DFT results

Q: What does r²SCAN0 give for Sr2CaBr6 (space group C2/m) (-0.75% uniaxial strain along [001])?
A: The theoretical smallest direct gap is 6.505 eV.

Task: estimate the DD-r²SCANH result for mercurous iodide (space group I4/mmm) (-1% biaxial strain in the (001) plane).
Answer: theoretical smallest direct gap 2.829 eV

Q: What does EV93 give for Mg3Cd2S5 (space group R3m)?
A: The theoretical smallest direct gap is 2.265 eV.

Task: estimate the B3LYP result for Fr2AsOF5 (space group I4mm) (at 6 GPa).
Answer: theoretical smallest direct gap 5.475 eV

Q: What does PBEsol give for Ga4AlAs3Sb2 (space group Imm2)?
A: The theoretical smallest direct gap is 0.185 eV.

Q: What does HSE06 give for Mg2Cd8S6TeSe3 (space group Pm)?
A: The theoretical smallest direct gap is 1.708 eV.

Task: estimate the r²SCAN+rVV10 result for Pb2ZrTiO6 (space group Pmm2) (-0.75% biaxial strain in the (001) plane).
Answer: theoretical smallest direct gap 2.700 eV

Task: estimate the evGW0@r²SCAN result for AgCuCdSiS4 (space group I-4).
Answer: theoretical smallest direct gap 1.816 eV

When TeO2 (Pbca) at ambient pressure is measured, the optical gap is 3.7 eV (optical absorption).
Q: What does HSE06+D3 give for beta-TeO2 (space group Pbca) (at 2 GPa)?
A: The theoretical smallest direct gap is 3.301 eV.

Task: estimate the evGW0@PBEsol result for InAl3P4 (space group Amm2) (+1% biaxial strain in the (100) plane).
Answer: theoretical smallest direct gap 2.076 eV

Q: What does rSCAN give for MgHg3S4 (space group P-43m)?
A: The theoretical smallest direct gap is 0.851 eV.

Task: estimate the r²SCANh result for Ga4P2AsSb (space group P3m1).
Answer: theoretical smallest direct gap 0.418 eV